GGA-PBEsol run on germanium(II) sulfide in R3m, +2% uniaxial strain along [0001] finished: average volume per atom = 19.6 Å³/atom; vs experiment: unstrained GeS (Pnma): volume 20.48 Å³/atom (diffraction)
GGA-PBEsol run on Ba2AlTaO6 in P4/mmm finished: softest optical mode frequency at q = 0 (negative if unstable) = 106.2 cm^-1
SevenNet-l3i5 (machine-learned potential) run on WSSe, 2D sheet, +0.8% biaxial strain in its plane finished: E(ε) − E(0) = 1.900 meV per atom, mean in-plane 2D stress (positive = tensile) = 1.222 N/m
GGA-PBEsol run on Hg4S2SeTe in P3m1 finished: density = 7.797 g cm⁻³, average nearest-neighbor distance ⟨dNN⟩ = 2.598 Å, cell length a = 4.313 Å, average of the 4 shortest interatomic distances from the Hg site = 2.652 Å
GGA-PBE run on Pr3Ni4Pb4 in Immm finished: average volume per atom = 22.5 Å³/atom
GFN1-xTB (tight binding) run on fcc elemental ruthenium finished: polycrystalline longitudinal sound velocity = 5.920 km/s, speed of sound (shear waves, polycrystal) = 3.569 km/s, ΘD (elastic) = 487.1 K; vs experiment: Ru (P63/mmc): longitudinal speed of sound 6.78 km/s (single crystal, 295 K), Debye temperature 600 K (0 K); Ru (hcp, P63/mmc): transverse speed of sound 3740 m/s
PBE+U run on LiCr3Mn2O8 in R-3m finished: largest atomic spin magnetic moment = 4.380 μB
GGA-PBEsol run on fluorite-type PtGa2 in Fm-3m finished: bulk modulus K = 132 GPa
r2SCANh run on GeSi2 in Imm2 finished: theoretical Eg^dir = 1.754 eV
GGA-PBE run on Bi2PtSnO6 in R-3 (remark: doubtful: it relaxed to a cell whose proportions differ from the given one's by over 8%; without LO-TO splitting) finished: ω_max(Γ) = 510 cm^-1
MACE-MPA-0+D3(BJ) (machine-learned potential) run on bulk Janus 3R-MoSSe, -2% biaxial strain in the (0001) plane finished: E(ε) − E(0) = 14.15 meV per atom, average in-plane stress (σxx + σyy)/2 (tensile > 0) = -6.267 GPa
SCAN run on ordered In0.75Ga0.25As in P-43m finished: average volume per atom = 26.7 Å³/atom
GGA-PBEsol run on Cu2InAlO4 in P-3m1, +1.5% biaxial strain in the (10-10) plane (remark: doubtful) finished: strain along the (10-10) plane normal = -1.544 %
GGA-PBE run on ordered W0.75Mo0.25O3 in Amm2, +2.4% uniaxial strain along [010] (remark: doubtful) finished: hole conductivity effective mass (directional harmonic mean) = 1.692 m_0
r²SCAN run on α-caesium tin iodide, +1.2% uniaxial strain along [111] finished: cell length a = 6.250 Å, density = 4.302 g cm⁻³, average nearest-neighbor distance ⟨dNN⟩ = 3.379 Å, minimum distance from Cs to its nearest neighbors = 4.395 Å, longest Cs–neighbour distance in the first coordination sphere = 4.443 Å, ⟨ε⊥⟩ = -0.435 %; vs experiment: unstrained CsSnI3 (α, cubic perovskite, Pm-3m): a = 6.219 Å (high-temperature phase, stable above 426 K)
GGA-PBE run on Pb2SnTiO6 in Pmm2, +0.8% biaxial strain in the (001) plane finished: average volume per atom = 14.9 Å³/atom
r²SCAN run on Li2CaMn3O8 in R-3m finished: net magnetic moment μ = 0.64 μB/atom
SevenNet-l3i5 (machine-learned potential) run on PtNi3Ge2Si2 in Pm finished: softest optical mode frequency at q = 0 (negative if unstable) = 83.95 cm^-1
PET-OMAD-S (machine-learned potential) run on cubic sodium tetraselenophosphate finished: average volume per atom = 23.6 Å³/atom
GGA-PBEsol run on BaAg2TiSe4 in I222, +2% biaxial strain in the (001) plane finished: longest Se–neighbour distance in the first coordination sphere = 2.542 Å, strain along the (001) plane normal = -1.772 %
GGA-PBEsol run on HfCd2 in P63/mmc, +1% biaxial strain in the (0001) plane finished: average volume per atom = 20.4 Å³/atom
r²SCAN run on sphalerite-type cadmium(II) telluride finished: average volume per atom = 35.3 Å³/atom; vs experiment: volume 34.01 Å³/atom (diffraction)
PBE+D3(BJ) run on CrVS4 in P2/m finished: cell length a = 5.419 Å, b-axis lattice constant = 3.198 Å, lattice constant c = 5.580 Å, density = 3.970 g cm⁻³, average nearest-neighbor distance ⟨dNN⟩ = 2.318 Å, conventional-cell β = 90.24 degrees
GGA-PBE run on yttrium monoaluminate in R-3c finished: softest optical mode frequency at q = 0 (negative if unstable) = 25.28 cm^-1, relative permittivity εr (electronic contribution, averaged over directions) = 4.238, n∞ (orientational average) = 2.059, Δn (ne − no) = -0.047; vs experiment: YAlO3 (Pnma): refractive index 1.95, size of the birefringence 0.017 (single crystal, at 589 nm); YAlO3 (orthorhombic distorted perovskite (Pbnm), Pnma): electronic permittivity 3.7 (single crystal, along c, 300 K, spectroscopic ellipsometry)
GGA-PBE run on TaSiC2 in P3m1, +2.25% biaxial strain in the (0001) plane finished: strain along the (0001) plane normal = -1.332 %
HSE06@PBE run on HfSn3O8 in Pmmm, +2.25% shear strain between [100] and [001] finished: theoretical VBM–CBM gap = 3.04 eV
PET-OMat-S (machine-learned potential) run on Sn2PbSi5 in Pm finished: average volume per atom = 26.2 Å³/atom
Stillinger-Weber (force field) run on ordered HgSe0.5Te0.5 in P3m1, +2.4% uniaxial strain along [11-20] finished: average volume per atom = 31.1 Å³/atom
LAK run on SnSiGe2 in P3m1, +3% uniaxial strain along [1-100] finished: theoretical VBM–CBM gap = 0.00 eV
GGA-PBEsol run on Mg3Ag4In in R-3m finished: density of states N(E) averaged over approximately EF ± 0.2 eV = 0.250 states/eV per atom
GGA-PBEsol run on ZrTi3Si3Ge in Pm, +1.6% biaxial strain in the (001) plane finished: average volume per atom = 15.8 Å³/atom
PET-OMat-S (machine-learned potential) run on ordered Sr0.5Ca0.5 in Pmma finished: average volume per atom = 48.3 Å³/atom